DFT results

| formula | symmetry | system | functional | result | lab value |
|---|---|---|---|---|---|
| Y₂GeS | R3̄m | - | HSE06 | atomic volume 23.5 Å³/atom | - |
| CdB₂O₄ | Cccm | - | HSE06+BSE | RI at 589 nm (incl. excitons) 1.878 | - |
| La2ScSi2 | Immm | - | r2SCAN | DOS near EF (about ±0.2 eV) 0.921 states/eV per atom; directionally averaged bare plasma frequency 2.719 eV; mean ρ0 × λ over crystal directions 21.87 10⁻¹⁶ Ω m² | - |
| WSSe | Cm | - | DD-PBE0 | theoretical electronic band gap 1.40 eV | WSSe (P3m1): optical gap = 1.9 eV (film, 1 layer, 0 K, photoluminescence) |
| BeCdSeTe | Pmm2 | - | r2SCAN | atomic volume 25.5 Å³/atom | - |
| Sc2RuIn | P4/mmm | at 1.5 GPa | r2SCAN | length of lattice vector a 3.287 Å; unit-cell edge length c 7.058 Å; density 6.659 g/cm^3; mean distance to the closest neighbouring atom 2.846 Å; shortest Ru–neighbor distance in the first coordination shell 2.766 Å; longest Ru–X distance (X = first-shell neighbor) 2.766 Å | Sc2RuIn (P4/mmm) at ambient pressure: a = 3.303, c = 7.052 Å (293 K, diffraction) |
| ordered Sr₀.₅Ca₀.₅Ir₂Ge₂ | Cmmm | - | optB88-vdW | atomic volume 19.0 Å³/atom | - |
| ordered Cd₀.₅Zn₀.₅Te | R3m | +4.5% shear deformation between [11̄00] and [0001] | MS1 | theoretical electronic band gap 0.91 eV | - |